Relaxed structures from a DFT study of interstitial Ti in Sb2S3 (Pnma)

They can include metastable forms and reference structures, such as a clean host or a free molecule. Learned potentials proposed many of the starting structures, and made any amorphous part.

A periodic cell (S36Sb24Ti, charge +4), relaxed in HSE06 with forces of up to 0.11 eV/Å left:
61
Lattice="0 0 -11.2231 0 -11.4668 0 -11.522 0 0" pbc="T T T"
Sb -9.612 -7.029 -10.599
Sb -5.732 -7.05 -10.429
Sb -1.979 -7.029 -10.419
S -9.597 -1.49 -10.055
S -5.545 -1.206 -10.094
S -2.169 -1.181 -10.085
S -9.626 -9.321 -9.632
S -5.683 -9.39 -9.467
S -2.022 -9.39 -9.504
Ti -3.85 -10.962 -9.287
Sb -3.841 -2.624 -8.983
S -7.665 -6.436 -8.834
S -0.046 -6.425 -8.828
S -3.844 -6.332 -8.714
Sb -11.451 -2.468 -8.661
Sb -7.718 -2.452 -8.691
S -3.853 -0.579 -7.296
S -7.633 -0.442 -7.279
S -0.035 -0.437 -7.277
Sb -11.5 -8.323 -7.168
Sb -7.696 -8.33 -7.167
Sb -3.827 -8.258 -7.052
S -9.603 -3.273 -6.845
S -5.752 -3.401 -6.515
S -1.901 -3.394 -6.527
S -9.599 -7.166 -6.014
S -5.804 -7.16 -5.946
S -1.851 -7.161 -5.928
Sb -9.588 -1.06 -5.673
Sb -5.865 -1.227 -5.384
Sb -1.786 -1.226 -5.387
Sb -3.82 -4.494 -4.923
S -3.879 -9.886 -4.672
Sb -7.626 -4.581 -4.726
Sb -0.009 -4.577 -4.721
S -11.497 -10.003 -4.601
S -7.769 -10.003 -4.614
S -11.462 -2.266 -3.864
S -7.723 -2.275 -3.866
S -3.83 -2.319 -3.81
Sb -5.826 -8.844 -3.438
Sb -1.919 -8.846 -3.428
Sb -9.63 -8.922 -3.316
S -5.765 -5.196 -3.103
S -1.877 -5.19 -3.096
S -9.587 -5.136 -3.039
S -5.821 -11.021 -2.077
S -1.916 -11.023 -2.072
S -9.619 -10.985 -1.823
Sb -5.758 -3.226 -1.557
Sb -1.87 -3.224 -1.553
Sb -9.574 -3.215 -1.378
S -3.866 -8.044 -1.274
S -7.643 -8.123 -1.002
S -0.068 -8.128 -1.022
Sb -3.872 -10.374 -0.769
S -3.813 -4.259 -0.272
S -7.614 -4.293 -0.228
S -0.005 -4.286 -0.22
Sb -11.482 -10.364 -0.084
Sb -7.792 -10.373 -0.09

A periodic cell (S36Sb24Ti, charge +2, net moment 2 μB), relaxed in HSE06 with forces of up to 0.12 eV/Å left:
61
Lattice="0 0 -11.2231 0 -11.4668 0 -11.522 0 0" pbc="T T T"
Sb -9.604 -6.955 -10.588
Sb -5.752 -7.014 -10.437
Sb -1.934 -7.012 -10.415
S -9.62 -1.432 -10.056
S -2.08 -1.337 -10.054
S -5.624 -1.347 -10.039
S -9.616 -9.262 -9.642
Ti -3.859 -10.998 -9.368
S -5.768 -9.255 -9.401
S -1.928 -9.26 -9.375
Sb -3.85 -2.728 -8.954
S -11.517 -6.354 -8.81
S -7.7 -6.361 -8.82
Sb -0.007 -2.455 -8.771
S -3.846 -6.277 -8.721
Sb -7.715 -2.473 -8.746
S -7.655 -0.495 -7.272
S -0.025 -0.495 -7.267
Sb -11.488 -8.282 -7.179
Sb -7.697 -8.28 -7.177
Sb -3.821 -8.242 -7.165
S -3.835 -0.74 -7.245
S -9.592 -3.379 -6.67
S -5.783 -3.458 -6.5
S -1.879 -3.454 -6.491
S -5.803 -7.162 -5.956
S -1.848 -7.159 -5.951
S -9.587 -7.119 -5.974
Sb -9.593 -1.173 -5.598
Sb -5.799 -1.224 -5.489
Sb -1.863 -1.218 -5.476
Sb -3.818 -4.545 -4.864
Sb -11.507 -4.574 -4.784
Sb -7.656 -4.578 -4.774
S -3.882 -9.905 -4.687
S -11.498 -9.992 -4.608
S -7.768 -9.992 -4.614
S -11.481 -2.319 -3.82
S -7.706 -2.321 -3.818
S -3.836 -2.339 -3.816
Sb -5.82 -8.837 -3.47
Sb -1.926 -8.848 -3.457
Sb -9.63 -8.904 -3.331
S -5.758 -5.21 -3.088
S -1.889 -5.208 -3.092
S -9.586 -5.203 -3.023
S -5.823 -10.988 -2.082
S -1.916 -10.991 -2.08
S -9.618 -10.929 -1.788
Sb -5.758 -3.234 -1.577
Sb -1.877 -3.233 -1.578
Sb -9.579 -3.238 -1.493
S -3.856 -8.018 -1.249
S -7.647 -8.075 -1.023
S -0.063 -8.081 -1.031
Sb -3.869 -10.358 -0.767
S -3.813 -4.265 -0.278
S -7.626 -4.257 -0.231
S -0.006 -4.26 -0.232
Sb -7.745 -10.307 -0.067
Sb -11.48 -10.295 -0.044

A periodic cell (S36Sb24Ti, charge +1, net moment 1 μB), relaxed in HSE06 with forces of up to 0.10 eV/Å left:
61
Lattice="0 0 -11.2231 0 -11.4668 0 -11.522 0 0" pbc="T T T"
Sb -2.093 -6.936 -10.626
Sb -9.749 -6.968 -10.482
Sb -5.905 -6.944 -10.476
S -9.598 -1.421 -10.062
S -1.932 -1.422 -10.147
S -5.772 -1.474 -10.005
S -2.066 -9.187 -9.67
S -9.751 -9.226 -9.546
S -5.942 -9.178 -9.509
S -0.243 -6.39 -8.879
S -3.936 -6.354 -8.85
Sb -7.684 -2.538 -8.79
Sb -3.827 -2.53 -8.834
Sb -0.02 -2.438 -8.841
S -7.869 -6.283 -8.693
Sb -3.938 -8.375 -7.325
Sb -0.314 -8.427 -7.27
S -3.713 -0.551 -7.317
S -7.653 -0.533 -7.285
S -0.002 -0.457 -7.319
Sb -7.628 -8.226 -7.134
S -5.656 -3.356 -6.539
S -1.669 -3.455 -6.278
S -9.783 -3.266 -6.272
S -2.143 -7.24 -6.064
Sb -10.698 -6.179 -6.081
S -5.672 -7.217 -6.045
Sb -1.807 -1.061 -5.598
Sb -5.617 -1.126 -5.505
Sb -9.4 -0.945 -5.476
S -8.659 -7.036 -5.178
Sb -3.744 -4.449 -4.783
Sb -7.675 -4.299 -4.725
S -3.941 -10.017 -4.588
S -0.126 -9.854 -4.616
S -7.791 -10.08 -4.541
Ti -11.482 -3.873 -4.535
S -3.833 -2.223 -3.788
S -7.622 -2.005 -3.772
S -11.498 -1.902 -3.55
Sb -5.869 -8.995 -3.288
Sb -2.054 -8.88 -3.347
Sb -9.67 -8.98 -3.155
S -1.657 -4.99 -3.199
S -9.73 -4.878 -3.165
S -5.78 -5.118 -3.077
S -5.891 -10.98 -1.798
S -2.07 -10.882 -1.828
S -9.708 -11.019 -1.749
Sb -5.737 -3.183 -1.525
Sb -1.868 -3.123 -1.493
Sb -9.577 -3.06 -1.414
S -4.085 -8.058 -1.073
S -0.086 -8.08 -1.092
S -7.825 -8.094 -1.048
S -3.81 -4.25 -0.299
S -11.483 -4.192 -0.232
S -7.682 -4.235 -0.244
Sb -3.987 -10.317 -0.132
Sb -7.856 -10.303 -0.005
Sb -0.159 -10.293 -0.044

A periodic cell (S36Sb24Ti), relaxed in HSE06:
61
Lattice="0 0 -11.2231 0 -11.4668 0 -11.522 0 0" pbc="T T T"
Sb -2.143 -6.955 -10.649
Sb -9.804 -6.996 -10.469
Sb -5.953 -6.962 -10.424
S -1.918 -1.435 -10.128
S -5.779 -1.487 -9.995
S -9.602 -1.426 -10.048
S -2.107 -9.226 -9.727
S -5.894 -9.237 -9.554
S -9.76 -9.237 -9.531
S -0.351 -6.395 -8.946
S -3.941 -6.368 -8.85
Sb -3.832 -2.523 -8.808
Sb -0.001 -2.45 -8.818
S -7.803 -6.321 -8.702
Sb -7.699 -2.521 -8.743
Sb -3.895 -8.352 -7.261
S -3.72 -0.558 -7.289
S -7.662 -0.512 -7.265
S -0.001 -0.461 -7.296
Sb -0.318 -8.299 -7.068
Sb -7.609 -8.235 -7.041
Sb -10.44 -5.95 -6.469
S -5.67 -3.348 -6.532
S -1.685 -3.472 -6.3
S -9.74 -3.177 -6.272
S -5.646 -7.196 -6.02
S -2.2 -7.132 -5.986
Sb -5.653 -1.12 -5.494
Sb -1.797 -1.098 -5.548
Sb -9.471 -0.872 -5.449
S -8.693 -7.059 -5.158
Sb -3.765 -4.455 -4.769
Sb -7.693 -4.304 -4.723
S -7.779 -10.066 -4.554
S -3.943 -10.01 -4.569
S -0.122 -9.822 -4.634
Ti -11.497 -3.991 -4.593
S -3.831 -2.223 -3.78
S -7.633 -2.021 -3.751
S -11.456 -1.951 -3.628
Sb -2.075 -8.891 -3.293
Sb -9.663 -8.965 -3.174
Sb -5.872 -8.981 -3.245
S -1.672 -5.011 -3.204
S -9.734 -4.922 -3.179
S -5.774 -5.115 -3.071
S -9.709 -11.025 -1.776
S -5.937 -10.995 -1.813
S -2.018 -10.919 -1.844
Sb -5.742 -3.169 -1.524
Sb -9.575 -3.087 -1.458
Sb -1.852 -3.116 -1.498
S -4.082 -8.135 -1.155
S -0.076 -8.084 -1.083
S -7.833 -8.092 -1.045
S -7.679 -4.243 -0.266
S -3.79 -4.23 -0.311
S -11.478 -4.199 -0.247
Sb -3.972 -10.332 -0.104
Sb -7.848 -10.316 -0.033
Sb -0.148 -10.305 -0.04

A periodic cell (S36Sb24Ti, charge -1, net moment 1 μB), relaxed in HSE06:
61
Lattice="0 0 -11.2231 0 -11.4668 0 -11.522 0 0" pbc="T T T"
Sb -11.468 -10.336 -11.17
Sb -7.695 -10.334 -11.179
Sb -3.818 -10.262 -11.134
S -9.642 -1.292 -10.613
Sb -9.587 -7.005 -10.44
Sb -5.74 -6.896 -10.317
Sb -1.888 -6.897 -10.313
S -1.877 -1.481 -10.166
S -5.774 -1.438 -10.207
S -9.584 -9.236 -9.449
S -5.746 -9.169 -9.394
S -1.917 -9.171 -9.383
Sb -7.081 -3.409 -9.364
Sb -0.559 -3.45 -9.304
Sb -3.845 -2.721 -9.284
S -11.462 -6.38 -8.64
S -7.691 -6.367 -8.647
S -3.826 -6.273 -8.608
Ti -9.575 -2.024 -8.495
S -3.845 -0.613 -7.411
S -7.888 -0.553 -7.293
S -11.276 -0.517 -7.296
Sb -3.794 -8.298 -7.123
Sb -11.477 -8.354 -7.015
Sb -7.636 -8.336 -7.033
S -1.877 -3.442 -6.554
S -5.791 -3.456 -6.51
S -9.582 -3.352 -6.366
S -9.559 -7.172 -5.876
S -5.723 -7.194 -5.871
S -1.871 -7.195 -5.878
Sb -5.744 -1.143 -5.768
Sb -1.877 -1.14 -5.807
Sb -9.587 -0.99 -5.473
Sb -3.828 -4.494 -4.856
Sb -7.637 -4.515 -4.781
Sb -0.004 -4.509 -4.761
S -3.847 -9.99 -4.466
S -11.513 -9.9 -4.439
S -7.702 -9.905 -4.433
S -3.832 -2.256 -3.862
S -0.07 -2.292 -3.755
S -7.582 -2.312 -3.732
Sb -5.742 -8.92 -3.168
Sb -1.954 -8.927 -3.163
Sb -9.604 -8.773 -3.162
S -5.675 -5.171 -3.068
S -1.96 -5.17 -3.063
S -9.595 -5.133 -3.044
S -5.732 -10.923 -1.69
S -1.919 -10.933 -1.69
S -9.597 -10.817 -1.74
Sb -5.698 -3.09 -1.721
Sb -1.923 -3.109 -1.68
Sb -9.588 -3.002 -1.646
S -11.52 -8.034 -0.908
S -7.649 -8.042 -0.918
S -3.82 -8.031 -0.895
S -11.509 -4.273 -0.406
S -7.655 -4.272 -0.448
S -3.801 -4.228 -0.313

A periodic cell (S36Sb24Ti, charge -2), relaxed in HSE06:
61
Lattice="0 0 -11.2231 0 -11.4668 0 -11.522 0 0" pbc="T T T"
Sb -0.055 -10.245 -11.199
Sb -2.11 -6.882 -10.663
Sb -9.905 -6.939 -10.439
Sb -5.958 -6.933 -10.374
S -1.95 -1.25 -10.427
S -6.015 -1.285 -10.302
S -9.559 -1.359 -10.226
S -2.102 -9.162 -9.742
S -5.934 -9.221 -9.56
S -9.76 -9.198 -9.535
Sb -7.717 -2.455 -9.059
S -0.354 -6.319 -8.959
S -3.965 -6.358 -8.858
Sb -3.451 -2.566 -8.937
Sb -0.531 -2.575 -8.833
S -7.795 -6.276 -8.658
S -0.171 -0.573 -7.383
Sb -3.909 -8.389 -7.292
S -7.603 -0.555 -7.27
S -3.615 -0.617 -7.321
Sb -7.65 -8.204 -7.063
Sb -0.349 -8.52 -6.814
S -5.52 -3.453 -6.505
Sb -10.542 -6.078 -6.367
S -9.815 -3.277 -6.215
S -1.654 -3.554 -6.078
S -5.646 -7.236 -6.041
S -2.232 -7.145 -6.029
Sb -5.554 -1.19 -5.604
Sb -1.767 -1.101 -5.559
Sb -9.307 -0.995 -5.439
S -8.636 -7.02 -5.134
S -0.261 -9.902 -4.663
Sb -3.843 -4.456 -4.728
S -3.964 -10.011 -4.584
Sb -7.708 -4.334 -4.642
S -7.799 -10.054 -4.525
Ti -11.428 -4.011 -4.445
S -7.605 -1.959 -3.805
S -3.861 -2.259 -3.686
S -11.449 -1.985 -3.457
Sb -2.125 -8.867 -3.339
Sb -5.879 -8.936 -3.243
Sb -9.507 -8.88 -3.053
S -1.61 -5.122 -3.138
S -9.639 -4.912 -3.077
S -5.866 -5.089 -3.001
S -5.899 -10.983 -1.852
S -1.991 -10.846 -1.853
S -9.725 -11.001 -1.784
Sb -1.825 -3.142 -1.647
Sb -5.757 -3.086 -1.368
Sb -9.559 -2.947 -1.271
S -7.841 -8.129 -1.22
S -4.098 -8.09 -1.167
S -0.064 -8.015 -1.045
S -11.466 -4.171 -0.267
S -3.815 -4.231 -0.31
S -7.678 -4.256 -0.165
Sb -7.756 -10.452 -0.081
Sb -3.886 -10.296 -0.123

A periodic cell (S36Sb24Ti, charge -3, net moment 1 μB), relaxed in HSE06 with forces of up to 0.10 eV/Å left:
61
Lattice="0 0 -11.2231 0 -11.4668 0 -11.522 0 0" pbc="T T T"
Sb -11.439 -10.339 -11.104
Sb -7.7 -10.345 -11.122
Sb -3.811 -10.261 -11.067
S -9.62 -1.319 -10.671
Sb -9.568 -6.974 -10.415
S -5.777 -1.558 -10.261
Sb -5.736 -6.86 -10.226
Sb -1.854 -6.836 -10.201
S -1.937 -1.613 -10.227
Sb -7.192 -3.522 -9.461
S -9.574 -9.248 -9.402
Sb -0.475 -3.542 -9.389
S -5.73 -9.169 -9.33
S -1.898 -9.161 -9.315
Sb -3.884 -2.652 -9.06
S -11.441 -6.421 -8.536
S -7.678 -6.413 -8.547
S -3.815 -6.29 -8.512
Ti -9.575 -2.035 -8.519
S -3.895 -0.528 -7.569
S -11.231 -0.513 -7.424
S -7.927 -0.53 -7.412
Sb -3.782 -8.357 -7.073
Sb -11.456 -8.451 -7
Sb -7.628 -8.425 -7.001
S -1.835 -3.354 -6.758
S -5.891 -3.387 -6.68
S -9.581 -3.35 -6.425
Sb -5.807 -1.104 -5.862
Sb -1.876 -1.116 -5.867
S -9.544 -7.263 -5.838
S -5.719 -7.264 -5.832
S -1.846 -7.278 -5.838
Sb -9.604 -1.001 -5.521
Sb -3.814 -4.456 -5.024
Sb -7.585 -4.385 -4.796
Sb -0.06 -4.421 -4.763
S -3.837 -10.008 -4.4
S -11.508 -9.937 -4.352
S -7.686 -9.934 -4.347
S -3.819 -2.105 -4.306
S -0.152 -2.155 -3.908
S -7.545 -2.171 -3.848
S -9.647 -5.095 -3.162
S -5.52 -5.013 -3.18
S -2.099 -5.02 -3.173
Sb -5.729 -8.913 -3.119
Sb -1.945 -8.921 -3.118
Sb -9.598 -8.759 -3.125
S -9.583 -10.795 -1.683
S -5.711 -10.915 -1.627
S -1.915 -10.92 -1.627
Sb -5.26 -2.997 -1.603
Sb -2.353 -2.992 -1.561
Sb -9.619 -3.097 -1.503
S -7.636 -8.043 -0.851
S -11.5 -8.034 -0.844
S -3.809 -8.031 -0.818
S -7.793 -4.428 -0.461
S -11.388 -4.444 -0.399
S -3.816 -4.448 -0.127

A periodic cell (S36Sb24Ti, charge -4), relaxed in HSE06:
61
Lattice="0 0 -11.2231 0 -11.4668 0 -11.522 0 0" pbc="T T T"
Sb -7.66 -10.144 -11.126
Sb -3.69 -10.052 -11.122
S -9.668 -1.556 -10.266
S -1.958 -1.644 -10.304
S -5.787 -1.538 -10.27
Sb -9.699 -6.788 -10.226
Sb -5.652 -6.783 -10.246
Sb -1.916 -6.385 -10.209
S -1.918 -9.707 -9.257
S -5.645 -9.015 -9.328
S -9.604 -8.978 -9.248
Sb -0.034 -2.772 -9.096
Sb -3.899 -2.745 -9.111
Sb -7.724 -2.64 -9.029
S -7.603 -6.147 -8.486
S -3.677 -6.18 -8.402
S -0.163 -6.178 -8.384
Ti -1.93 -7.841 -7.914
S -3.817 -0.739 -7.572
S -0.055 -0.748 -7.579
S -7.704 -0.574 -7.603
Sb -7.609 -8.26 -7.172
Sb -11.035 -9.264 -6.765
S -9.614 -3.433 -6.804
S -5.776 -3.432 -6.79
Sb -4.311 -9.233 -6.689
S -1.933 -3.529 -6.683
S -9.581 -7.351 -5.887
S -5.695 -7.292 -5.854
Sb -9.638 -1.12 -5.909
Sb -5.741 -1.139 -5.89
Sb -1.917 -1.241 -5.674
S -1.913 -7.053 -5.597
Sb -0.125 -4.638 -5.053
Sb -3.84 -4.638 -5.032
Sb -7.724 -4.55 -5.006
S -7.741 -10.181 -4.738
S -0.202 -10.083 -4.514
S -3.679 -10.046 -4.422
S -7.691 -2.289 -4.115
S -3.867 -2.303 -4.064
S -0.016 -2.309 -4.065
Sb -1.896 -8.552 -3.575
Sb -9.191 -8.711 -3.358
Sb -6.291 -8.748 -3.279
S -9.562 -5.136 -3.25
S -5.804 -5.127 -3.246
S -1.948 -5.071 -3.237
Sb -9.538 -3.132 -1.77
Sb -5.789 -3.112 -1.778
S -9.452 -10.669 -1.657
S -5.994 -10.678 -1.69
Sb -1.901 -3.044 -1.735
S -1.826 -10.695 -1.602
S -11.459 -7.788 -0.711
S -3.795 -7.797 -0.749
S -11.473 -4.215 -0.589
S -3.861 -4.201 -0.572
S -7.667 -7.753 -0.542
S -7.66 -4.237 -0.493
Sb -11.502 -10.111 -0.004

A periodic cell (S36Sb24Ti, charge +3, net moment 1 μB), relaxed in HSE06:
61
Lattice="0 0 -11.2231 0 -11.4668 0 -11.522 0 0" pbc="T T T"
Sb -9.615 -7.006 -10.607
Sb -5.748 -7.027 -10.427
Sb -1.961 -7.012 -10.415
S -9.607 -1.466 -10.056
S -5.585 -1.289 -10.082
S -2.11 -1.277 -10.075
S -9.624 -9.295 -9.631
S -5.741 -9.327 -9.481
S -1.973 -9.33 -9.506
Ti -3.855 -10.984 -9.267
Sb -3.84 -2.669 -8.993
S -7.681 -6.389 -8.831
S -0.032 -6.386 -8.823
S -3.847 -6.288 -8.717
Sb -11.488 -2.461 -8.709
Sb -7.716 -2.461 -8.716
S -7.632 -0.457 -7.283
S -0.039 -0.453 -7.279
Sb -11.5 -8.3 -7.177
Sb -7.695 -8.299 -7.183
S -3.844 -0.675 -7.245
Sb -3.832 -8.223 -7.105
S -9.599 -3.3 -6.792
S -5.763 -3.418 -6.497
S -1.89 -3.413 -6.501
S -9.599 -7.141 -6.017
S -5.801 -7.146 -5.954
S -1.859 -7.15 -5.942
Sb -9.588 -1.094 -5.668
Sb -5.851 -1.221 -5.405
Sb -1.797 -1.219 -5.4
Sb -3.817 -4.499 -4.915
S -3.88 -9.883 -4.683
Sb -11.521 -4.572 -4.739
Sb -7.634 -4.575 -4.741
S -11.506 -9.987 -4.616
S -7.764 -9.991 -4.626
S -11.463 -2.278 -3.855
S -7.719 -2.284 -3.855
S -3.831 -2.32 -3.806
Sb -5.823 -8.839 -3.451
Sb -1.928 -8.837 -3.444
Sb -9.63 -8.926 -3.315
S -5.77 -5.196 -3.102
S -1.871 -5.189 -3.098
S -9.586 -5.15 -3.031
S -5.823 -11.001 -2.075
S -1.916 -10.997 -2.071
S -9.621 -10.963 -1.822
Sb -5.759 -3.223 -1.566
Sb -1.869 -3.223 -1.558
Sb -9.573 -3.214 -1.415
S -3.866 -8.027 -1.275
S -7.655 -8.102 -1.014
S -0.059 -8.105 -1.031
Sb -3.874 -10.352 -0.766
S -3.813 -4.273 -0.297
S -11.518 -4.273 -0.224
S -7.622 -4.274 -0.228
Sb -11.495 -10.335 -0.071
Sb -7.773 -10.344 -0.072

A periodic cell (S36Sb24Ti, charge +2), relaxed in HSE06 with forces of up to 0.15 eV/Å left:
61
Lattice="0 0 -11.2231 0 -11.4668 0 -11.522 0 0" pbc="T T T"
Sb -11.492 -10.221 -11.177
Sb -7.695 -10.232 -11.212
Sb -9.498 -6.905 -10.509
Sb -5.679 -6.926 -10.358
Sb -1.781 -6.93 -10.42
S -1.741 -1.296 -10.336
S -5.795 -1.435 -10.235
S -9.708 -1.503 -10.063
S -9.545 -9.157 -9.507
S -1.85 -9.197 -9.498
S -5.674 -9.174 -9.418
Ti -3.728 -0.766 -9.38
Sb -4.579 -3.414 -9.335
Sb -0.111 -2.52 -8.856
S -11.443 -6.261 -8.727
S -7.624 -6.26 -8.716
S -3.713 -6.308 -8.676
Sb -7.922 -2.564 -8.679
S -7.706 -0.491 -7.346
S -0.101 -0.515 -7.336
Sb -7.619 -8.252 -7.187
Sb -11.438 -8.228 -7.171
S -3.838 -0.337 -7.234
Sb -3.764 -8.307 -7.133
S -9.62 -3.332 -6.726
S -5.78 -3.375 -6.586
S -1.993 -3.412 -6.554
S -9.524 -7.163 -5.921
S -5.693 -7.188 -5.931
S -1.82 -7.169 -5.899
Sb -9.704 -1.086 -5.685
Sb -5.903 -1.18 -5.514
Sb -1.896 -1.195 -5.498
Sb -3.904 -4.497 -4.954
Sb -0.153 -4.567 -4.88
Sb -7.759 -4.58 -4.808
S -7.643 -10.014 -4.554
S -3.807 -9.913 -4.556
S -11.488 -10.016 -4.516
S -11.517 -2.279 -3.946
S -7.719 -2.284 -3.883
S -3.898 -2.305 -3.851
Sb -9.559 -8.957 -3.258
Sb -5.742 -8.864 -3.347
Sb -1.874 -8.84 -3.327
S -5.831 -5.205 -3.157
S -1.935 -5.167 -3.15
S -9.643 -5.118 -3.13
S -5.715 -10.907 -1.831
S -1.89 -10.884 -1.824
S -9.522 -10.924 -1.724
Sb -5.866 -3.191 -1.736
Sb -1.855 -3.167 -1.643
Sb -9.618 -3.188 -1.514
S -11.451 -8.001 -0.991
S -7.608 -8.001 -0.956
S -3.792 -7.995 -1.044
S -3.829 -4.276 -0.448
Sb -3.813 -10.27 -0.333
S -0.023 -4.285 -0.322
S -7.696 -4.235 -0.32

A periodic cell (S36Sb24Ti, charge -2, net moment 2 μB), relaxed in HSE06:
61
Lattice="0 0 -11.2231 0 -11.4668 0 -11.522 0 0" pbc="T T T"
Sb -5.643 -6.915 -10.477
Sb -1.821 -6.821 -10.543
S -1.968 -1.222 -10.4
Sb -9.654 -6.837 -10.323
S -9.538 -1.331 -10.272
S -5.978 -1.27 -10.281
S -1.952 -9.109 -9.672
S -9.68 -9.184 -9.606
S -5.896 -9.133 -9.543
Sb -7.696 -2.46 -9.103
Sb -0.541 -2.713 -8.989
Sb -3.494 -2.634 -9.044
S -3.819 -6.3 -8.812
S -0.061 -6.212 -8.828
S -7.86 -6.22 -8.626
S -3.658 -0.667 -7.364
S -0.163 -0.699 -7.355
S -7.711 -0.576 -7.302
Sb -3.835 -8.325 -7.194
Sb -7.713 -8.206 -7.116
Sb -11.479 -9.125 -6.919
S -5.626 -3.468 -6.532
S -9.881 -3.44 -6.227
S -5.716 -7.222 -6.074
S -1.71 -3.591 -6.096
Sb -11.155 -6.55 -5.823
S -2.377 -7.038 -5.745
Sb -5.656 -1.218 -5.643
Sb -1.881 -1.131 -5.608
Sb -9.442 -1.111 -5.533
S -8.746 -6.957 -5.255
S -3.919 -10.013 -4.662
Sb -3.821 -4.467 -4.723
Sb -7.76 -4.362 -4.665
S -0.253 -10.016 -4.62
S -7.729 -10.024 -4.533
Ti -11.468 -3.969 -4.423
S -7.659 -1.98 -3.839
S -3.932 -2.232 -3.681
Sb -2.104 -8.778 -3.481
S -0.003 -1.963 -3.475
Sb -5.845 -8.938 -3.305
S -1.705 -5.046 -3.103
S -9.723 -4.883 -3.072
Sb -9.456 -8.844 -3.047
S -5.904 -5.124 -2.957
S -2.05 -10.788 -1.861
S -9.657 -10.97 -1.801
S -5.771 -10.928 -1.828
Sb -1.923 -3.03 -1.652
Sb -5.8 -3.104 -1.478
S -7.753 -8.115 -1.27
Sb -9.586 -2.873 -1.231
S -0.039 -7.97 -1.119
S -4.002 -7.942 -1.029
S -3.838 -4.19 -0.318
S -0.042 -4.095 -0.274
S -7.748 -4.223 -0.191
Sb -7.736 -10.389 -0.065
Sb -3.848 -10.232 -0.116
Sb -0.089 -10.177 -0.078

A periodic cell (S36Sb24Ti, charge +4), relaxed in DD-RSH-CAM with forces of up to 0.12 eV/Å left:
61
Lattice="0 0 -11.2231 0 -11.4668 0 -11.522 0 0" pbc="T T T"
Sb -9.612 -7.03 -10.598
Sb -5.732 -7.051 -10.429
Sb -1.979 -7.029 -10.419
S -9.598 -1.49 -10.059
S -5.541 -1.204 -10.096
S -2.172 -1.179 -10.087
S -9.627 -9.324 -9.629
S -5.683 -9.398 -9.461
S -2.023 -9.398 -9.499
Ti -3.851 -10.967 -9.294
Sb -3.84 -2.632 -8.981
S -7.665 -6.433 -8.833
S -0.047 -6.421 -8.826
S -3.844 -6.33 -8.712
Sb -11.455 -2.469 -8.662
Sb -7.715 -2.452 -8.691
S -3.852 -0.576 -7.296
S -7.635 -0.439 -7.279
S -0.034 -0.435 -7.277
Sb -11.498 -8.326 -7.166
Sb -7.697 -8.332 -7.164
Sb -3.826 -8.258 -7.048
S -9.603 -3.279 -6.846
S -5.752 -3.402 -6.516
S -1.9 -3.395 -6.527
S -9.599 -7.163 -6.009
S -5.805 -7.155 -5.943
S -1.847 -7.157 -5.925
Sb -9.588 -1.063 -5.669
Sb -5.864 -1.222 -5.386
Sb -1.787 -1.221 -5.388
Sb -3.82 -4.496 -4.921
S -3.881 -9.885 -4.673
Sb -7.627 -4.58 -4.729
Sb -0.007 -4.576 -4.724
S -11.495 -10.004 -4.605
S -7.772 -10.004 -4.618
S -11.462 -2.263 -3.861
S -7.722 -2.272 -3.862
S -3.83 -2.317 -3.808
Sb -5.831 -8.836 -3.442
Sb -1.916 -8.839 -3.432
Sb -9.63 -8.919 -3.315
S -5.764 -5.198 -3.102
S -1.878 -5.192 -3.096
S -9.587 -5.137 -3.038
S -5.825 -11.022 -2.085
S -1.912 -11.024 -2.08
S -9.62 -10.989 -1.826
Sb -5.756 -3.223 -1.557
Sb -1.869 -3.222 -1.553
Sb -9.573 -3.213 -1.374
S -3.867 -8.044 -1.281
S -7.642 -8.123 -1.001
S -0.07 -8.128 -1.022
Sb -3.872 -10.378 -0.777
S -3.812 -4.262 -0.268
S -7.611 -4.294 -0.223
S -0.005 -4.288 -0.215
Sb -11.485 -10.368 -0.084
Sb -7.79 -10.378 -0.09

A periodic cell (S36Sb24Ti, charge +2, net moment 2 μB), relaxed in DD-RSH-CAM:
61
Lattice="0 0 -11.2231 0 -11.4668 0 -11.522 0 0" pbc="T T T"
Sb -9.605 -6.955 -10.59
Sb -5.761 -7.007 -10.438
Sb -1.924 -7.006 -10.412
S -9.621 -1.427 -10.063
S -2.078 -1.35 -10.055
S -5.628 -1.365 -10.036
S -9.615 -9.265 -9.64
S -5.787 -9.252 -9.417
S -1.909 -9.253 -9.382
Ti -3.863 -10.996 -9.322
Sb -3.847 -2.739 -8.959
S -11.51 -6.34 -8.804
S -7.706 -6.347 -8.817
Sb -0.009 -2.454 -8.775
S -3.847 -6.271 -8.721
Sb -7.714 -2.472 -8.75
S -7.654 -0.491 -7.273
S -0.027 -0.49 -7.268
Sb -11.485 -8.282 -7.184
Sb -7.698 -8.276 -7.18
Sb -3.82 -8.234 -7.167
S -3.832 -0.756 -7.21
S -9.594 -3.383 -6.671
S -5.786 -3.461 -6.497
S -1.874 -3.455 -6.486
S -5.8 -7.156 -5.957
S -1.848 -7.155 -5.954
S -9.587 -7.116 -5.97
Sb -9.593 -1.174 -5.6
Sb -5.807 -1.226 -5.479
Sb -1.856 -1.218 -5.464
Sb -3.816 -4.548 -4.864
Sb -11.505 -4.578 -4.784
Sb -7.659 -4.581 -4.778
S -3.883 -9.902 -4.691
S -11.497 -9.992 -4.618
S -7.771 -9.991 -4.625
S -11.476 -2.321 -3.816
S -7.709 -2.321 -3.815
S -3.836 -2.339 -3.811
Sb -5.825 -8.83 -3.478
Sb -1.922 -8.841 -3.466
Sb -9.631 -8.901 -3.334
S -5.759 -5.211 -3.088
S -1.888 -5.212 -3.09
S -9.585 -5.206 -3.021
S -5.829 -10.99 -2.098
S -1.913 -10.991 -2.094
S -9.619 -10.928 -1.792
Sb -5.758 -3.233 -1.574
Sb -1.877 -3.233 -1.574
Sb -9.577 -3.237 -1.491
S -3.855 -8.022 -1.254
S -7.648 -8.074 -1.026
S -0.063 -8.079 -1.034
Sb -3.872 -10.364 -0.784
S -3.814 -4.276 -0.276
S -7.626 -4.26 -0.226
S -0.003 -4.261 -0.228
Sb -7.742 -10.31 -0.066
Sb -11.485 -10.296 -0.042
